{"compound": "Sc3GaAl3P7", "space_group": "R3m", "method": "GW (G0W0 from PBEsol)", "theoretical smallest valence-to-conduction band gap at the same k-point [eV]": 2.267}
{"compound": "TaCl₃Br", "space_group": "C2/m", "method": "evGW0@r²SCAN", "theoretical smallest valence-to-conduction band gap at the same k-point [eV]": 2.942}
{"compound": "LuSeO₃F", "space_group": "P-1", "system": "-1.5% biaxial (001) strain at constant perpendicular cell length", "method": "HSE", "remark": "doubtful", "theoretical smallest valence-to-conduction band gap at the same k-point [eV]": 5.541, "strain energy [meV atom⁻¹]": 4.963, "⟨σ_∥⟩ (tension positive) [GPa]": -2.966}
{"compound": "SiTe", "space_group": "Cmc2₁", "method": "HSE", "theoretical smallest valence-to-conduction band gap at the same k-point [eV]": 0.917}
{"compound": "Fr₄K₂ICl₅", "space_group": "P-3m1", "system": "P = 2 GPa", "method": "HSEsol", "theoretical smallest valence-to-conduction band gap at the same k-point [eV]": 4.336}
{"compound": "B₅SbAs₄", "space_group": "R3m", "method": "evGW0@PBEsol", "theoretical smallest valence-to-conduction band gap at the same k-point [eV]": 2.501}
{"compound": "In₂Sb₄O₈BrCl", "space_group": "I4/mmm", "method": "HSE", "theoretical smallest valence-to-conduction band gap at the same k-point [eV]": 2.606, "hole conductivity effective mass (directional harmonic mean) [m_e]": 0.692}
{"compound": "α-Bi2SeO5", "space_group": "Aem2", "system": "+4.5% biaxial strain in the (010) plane, other dimensions held", "method": "HSE06+D3(BJ)", "theoretical smallest valence-to-conduction band gap at the same k-point [eV]": 4.305}
{"compound": "Ca3Bi3As2PS3", "space_group": "Cm", "method": "HSE", "theoretical smallest valence-to-conduction band gap at the same k-point [eV]": 1.509, "hole conductivity effective mass (directional harmonic mean) [m_e]": 0.443}
{"compound": "Ag2AlGaSSe3", "space_group": "P1", "method": "GW (G0W0 from r²SCAN)", "theoretical smallest valence-to-conduction band gap at the same k-point [eV]": 2.202}
{"compound": "cadmium mercury zinc telluride Cd₃Hg₂ZnTe₆", "space_group": "Cm", "system": "biaxially strained by +3% in the (001) plane", "method": "PBEsol0", "theoretical smallest valence-to-conduction band gap at the same k-point [eV]": 1.132}
{"compound": "GeSi5", "space_group": "P3m1", "system": "on the lattice of SnSi5", "method": "HSEsol", "theoretical smallest valence-to-conduction band gap at the same k-point [eV]": 1.223}
{"compound": "C₅H₆N₂O₅", "space_group": "P-1", "system": "P = 4 GPa", "method": "vdW-DF-cx", "theoretical smallest valence-to-conduction band gap at the same k-point [eV]": 2.581}
{"compound": "β-Li₃PO₄", "system": "ε_[100] = -3%, uniaxial", "method": "HSE", "theoretical smallest valence-to-conduction band gap at the same k-point [eV]": 7.946, "experiment": "unstrained Li3PO4 (γ, Pnma): band gap = 8.0 eV (single crystal)"}
{"compound": "BeGePSb", "space_group": "Cc", "method": "SCAN", "theoretical smallest valence-to-conduction band gap at the same k-point [eV]": 0.748}
{"compound": "MgHgZnTe3", "space_group": "Imm2", "method": "TPSS", "theoretical smallest valence-to-conduction band gap at the same k-point [eV]": 0.859}
{"compound": "potassium sodium strontium chloride KNaSr₂Cl₆", "space_group": "R3", "system": "ε_[11-20] = +0.75%, uniaxial", "method": "GGA-PBEsol", "theoretical smallest valence-to-conduction band gap at the same k-point [eV]": 5.269}
{"compound": "MgZnSSe", "space_group": "Pm", "system": "+1.6% biaxial strain in the (001) plane, other dimensions held", "method": "DFT-LDA", "theoretical smallest valence-to-conduction band gap at the same k-point [eV]": 1.885}
{"compound": "lead tin titanium oxide Pb₂SnTi₃O₉", "space_group": "P4/mmm", "system": "P = 2 GPa", "method": "GGA-PBEsol", "theoretical smallest valence-to-conduction band gap at the same k-point [eV]": 1.250}
{"compound": "cesium lutetium telluride CsLuTe₂", "space_group": "P6₃/mmc", "method": "CAM-B3LYP+SOC", "theoretical smallest valence-to-conduction band gap at the same k-point [eV]": 4.880, "arithmetic mean of the Voigt and Reuss shear moduli [GPa]": 17.82, "E_Hill [GPa]": 44.42, "c11 [GPa]": 52.99, "c12 [GPa]": 17.50, "c13 [GPa]": 16.34}
{"compound": "Cd2GeSe4", "space_group": "I-4", "method": "rev-vdW-DF2", "theoretical smallest valence-to-conduction band gap at the same k-point [eV]": 0.907}
{"compound": "chromium nickel fluoride CrNiF₆", "space_group": "R-3", "method": "HSE", "theoretical smallest valence-to-conduction band gap at the same k-point [eV]": 2.401, "largest atomic spin magnetic moment [μ_B]": 1.805}
{"compound": "C₂₄H₁₆", "space_group": "P2₁", "system": "P = 8 GPa", "method": "rVV10", "theoretical smallest valence-to-conduction band gap at the same k-point [eV]": 0.263, "experiment": "C24H16 (P21): optical gap = 2.21 eV (film, UV-vis absorption onset)"}
{"compound": "α-Ga₂O₃", "space_group": "R-3c", "system": "biaxially strained by -2.4% in the (10-10) plane", "method": "GLLB-SC", "theoretical smallest valence-to-conduction band gap at the same k-point [eV]": 5.343, "experiment": "unstrained Ga2O3 (α (corundum), R-3c): smallest direct gap = 5.3 eV"}